Calculated properties

We ran TPSS on hexagonal ordered Si0.5Sn0.5 (space group No. 186) ((0001) in-plane biaxial strain of +1%, no out-of-plane cell relaxation) and found that its E_strained − E_unstrained is 2.515 meV/atom and its mean biaxial stress (tension positive) is 1.397 GPa.
We ran DFT (PBE) on OsFe5Pt2 (space group Cmmm) and found that its V/N is 13 Å³ per atom.
When alpha-ditantalum carbide is calculated with DFT (PBE), the V/N is 14 Å³ per atom. As measured, it has a volume of 13.77 Å³/atom (293 K, diffraction).
When orthorhombic NbRh (space group No. 51) is calculated with DFT (PBEsol), the V/N is 15 Å³ per atom. Experiment gives it a volume of 15.25 Å³/atom (diffraction).
We ran PW91 on BeSiN2 (space group P-6m2) and found that its E_form is -0.3 eV per atom.
When rhombohedral Se (elemental selenium) (space group No. 148) is calculated with DFT (LDA), the V/N is 24 Å³ per atom. In experiments on it, the volume is 27.51 Å³/atom (diffraction).
When monoclinic CoGe4Ni2Pd (space group No. 6) is calculated with DFT (PBEsol), the E_form is -0.4 eV per atom.
We ran DFT (PBE) on alpha-iron disilicide (+1.5% strain along [100], no Poisson relaxation) and found that its mean nearest-neighbour (NN) spacing is 2.361 Å, its distance from iron to the closest atom in its first coordination shell is 2.388 Å and its distance from iron to the furthest atom in its first coordination sphere is 2.388 Å.
When cubic rubidium germanium triiodide is calculated with hybrid DFT (HSE06), the calculated bandgap is 0.8 eV.
When rhombohedral elemental antimony (space group No. 166) (under biaxial strain of -1% in the (0001) plane) is calculated with DFT (r2SCAN), the E_strained − E_unstrained is 1.885 meV/atom and the mean biaxial stress (tension positive) is -0.990 GPa.
When orthorhombic Cr2O9SrTi2 (space group No. 59) is calculated with PBE+U, the E_form is -2.8 eV per atom.
We ran DFT (LDA) on tetragonal CuO2Sn (space group No. 129) and found that its E_form is -1.1 eV per atom.
When CdI2-type anhydrous magnesium chloride is calculated with rev-vdW-DF2, the calculated Eg^dir is 5.388 eV. Experiment gives MgCl2 (R-3m) a band gap of 7.5 eV (estimated from Cl K X-ray emission and absorption spectra).
When trigonal CNNbTa (space group No. 156) (under biaxial strain of +0.5% in the (0001) plane) is calculated with PET-OMat-S (machine-learned potential), the V/N is 11 Å³ per atom.
We ran DFT (r2SCAN) on hexagonal HfN2W (space group No. 174) and found that its E_form is -1.2 eV per atom.
We ran DFT (PBEsol) on monoclinic CuCrO2 (copper(I) chromite) (space group No. 12) (at 20 GPa) and found that its distance from copper to the furthest atom in its first coordination sphere is 1.804 Å and its relative volume change is -11.37 %.